DFT-PBE run on WN in P6₃/mmc, biaxially strained by -4.5% in the (0001) plane finished: electronic density of states near the Fermi level (within about 0.2 eV) = 0.385 states/eV per atom, E(ε) − E(0) = 114.8 meV per atom, average in-plane stress (σ_xx + σ_yy)/2 (tensile > 0) = -42.70 GPa
DFT-PBEsol run on Tl₃Al₃P₃SbAs₂ in P31m, at p = 2 GPa finished: lattice parameter a = 7.154 Å, c = 6.772 Å, volumetric mass density = 5.856 g/cm³, ⟨d_NN⟩ = 2.445 Å, smallest first-neighbour distance of phosphorus = 2.352 Å, maximum distance from P to its first-shell neighbors = 2.558 Å
GFN1-xTB (tight binding) run on brookite TiO₂, biaxially strained by -1.6% in the (010) plane finished: directionally averaged hole effective mass (harmonic mean) = 4.730 m_e, E(ε) − E(0) = 3.975 meV per atom, average in-plane stress (σ_xx + σ_yy)/2 (tensile > 0) = -4.227 GPa; vs experiment: unstrained TiO2 (anatase, I41/amd): hole mass = 0.8 m_e (298 K)
GW (G0W0@PBE) run on ScNbO₄ in P4̄m2, in the AlNbO₄ lattice finished: theoretical bandgap energy = 3.0 eV; vs experiment: unstrained ScNbO4 (monoclinic wolframite-type, P2/c): band gap = 4.8 eV (powder, UV-vis diffuse reflectance)
DFT-PBE run on La₄FeSb₉ in C2/m finished: lattice parameter a = 24.55 Å, cell length b = 4.258 Å, c = 15.78 Å, cell angle beta (conventional cell) = 97.70 deg
SCAN run on HfTe₂, sheet, in-plane strain: +3%, biaxial finished: wavenumber of the lowest-lying optical phonon at the Brillouin zone centre (negative if imaginary) = 80.48 cm^-1
MACE-MPA-0+D3(BJ) (machine-learned potential) run on Na₂ZnSiO₄ in C222₁ finished: cell volume per atom = 13 Å³/atom; vs experiment: Na2ZnSiO4 (Pc): volume = 12.51 Å³/atom (diffraction)
DFT-PBE run on Hf₃TiW₈ in R3m, -1.6% uniaxial strain parallel to [0001] finished: theoretical bandgap energy = 0.0 eV
SCAN run on Pt2NBr in P-4m2 (remark: doubtful: it includes the strain energy of another functional's geometry) finished: E_form = 0.4 eV per atom
DFT-r2SCAN run on Sn6PbSi3 in Cm, -1.5% uniaxial strain along [100] finished: lattice parameter a = 22.52 Å, cell length b = 4.432 Å, c = 6.317 Å, volumetric mass density = 5.484 g/cm³, ⟨d_NN⟩ = 2.586 Å, smallest first-neighbour distance of lead = 2.697 Å
EAM (force field) run on Co₃Pt₂Ni₃ in Pm, +1.5% uniaxial strain parallel to [010] finished: E(ε) − E(0) = 1.191 meV per atom, σ_uniaxial (tensile > 0) = 2.126 GPa
DFT-r2SCAN run on SnSi₃O₈ in P2/m finished: cell volume per atom = 9 Å³/atom
DFT-PBE run on Fe₂Co₂MnNi in P4/mmm, in the Fe₂Co₂PtNi lattice finished: ⟨d_NN⟩ = 2.485 Å, Mn-site bond length averaged over the 14 nearest neighbours = 2.701 Å
LDA (VWN) run on L11 PtPd in R3̄m, at p = 3 GPa finished: theoretical bandgap energy = 0.0 eV
DFT-PBE run on Ba₃ZrTi₂O₉ in Cmmm, -0.8% uniaxial strain parallel to [100] finished: E(ε) − E(0) = 0.762 meV per atom, σ_uniaxial (tensile > 0) = -2.055 GPa
DFT-PBEsol run on Sr2HfTiN4 in C2/m finished: volumetric mass density = 7.160 g/cm³, ⟨d_NN⟩ = 2.266 Å, lattice parameter a = 11.76 Å, cell length b = 3.252 Å, c = 5.624 Å, cell angle beta (conventional cell) = 99.17 deg
DFT-PBEsol run on Ta₂WSi₆ in C222 finished: electronic density of states near the Fermi level (within about 0.2 eV) = 0.289 states/eV per atom
PET-OMat-S (machine-learned potential) run on WTiIr₂Co₄ in Amm2 finished: Voigt–Reuss–Hill shear modulus = 132.8 GPa, E_VRH = 338.0 GPa, Poisson's ratio (Hill) = 0.272, v_L (polycrystal) = 5.524 km/s, polycrystalline shear wave velocity = 3.090 km/s, Debye characteristic temperature from elastic data = 438.8 K
DFT-r2SCAN run on WNbC in P3m1 finished: cell volume per atom = 13 Å³/atom
rSCAN run on HfZr₃O₈ in Amm2 finished: conduction-band effective mass = 0.88 m_e
GW (G0W0@PBE) run on CaCl2 in P42/mnm, at 6 GPa finished: theoretical minimum direct energy gap = 8.691 eV; vs experiment: CaCl2 (Pnnm) at ambient pressure: band gap = 10.5 eV (single crystal, XPS and quantum yield)
DFT-PBEsol run on Hf₂SiN₄ in Imma, in the Ge₂SiN₄ lattice finished: theoretical bandgap energy = 0.0 eV
DFT-PBEsol run on HfTiZr₂O₈ in P1̄, biaxially strained by +3% in the (001) plane finished: cell volume per atom = 12 Å³/atom
PBE+D3(BJ) run on AlGa₃As₄ in Cm, Cm-ordered, unlike-pair fraction 46% (remark: doubtful: it includes the strain energy of another functional's geometry) finished: E_form = -0.3 eV per atom